1. GaAg<sub>2</sub> [Cmcm]: GGA-PBEsol volume 16 Å3/atom
2. PbInPt<sub>5</sub>Cu<sub>5</sub> [Pmm2], superlattice, 2/2 stacking: MACE-MPA-0 (machine-learned potential) volume 15 Å3/atom
3. PtNiGe<sub>4</sub> [P2/m], superlattice, 1/1 stacking: HISS volume 16 Å3/atom
4. LaSCl (lanthanum sulfochloride) [P4/nmm]: GGA-PBEsol volume 23 Å3/atom [experimental value: LaSCl (Pbcm): volume = 28.01 Å³/atom (diffraction)]
5. HfRu2Cu [P4/mmm]: TM volume 14 Å3/atom
6. Nb5RuSiGe [P-4m2], 2 + 2 superlattice: r²SCAN volume 16 Å3/atom
7. ScCu2Ga3 [P6/mmm]: PET-OMAD-S (machine-learned potential) volume 15 Å3/atom
8. B19 IrW [Pmma]: LAK volume 15 Å3/atom [experimental value: volume = 14.78 Å³/atom (diffraction)]
9. Cr4Fe2AlGa [Pmmn], 2 + 2 superlattice: GGA-PBEsol volume 11 Å3/atom
10. HfCo<sub>2</sub>Si<sub>2</sub> [I4/mmm]: GGA-PBEsol volume 13 Å3/atom
11. SnCdPb<sub>2</sub>Se<sub>2</sub>S<sub>2</sub> [P2/m], superlattice, 2/2 stacking: SOGGA volume 25 Å3/atom
12. TaSeS [Cm]: r2SCAN+D3(BJ) volume 21 Å3/atom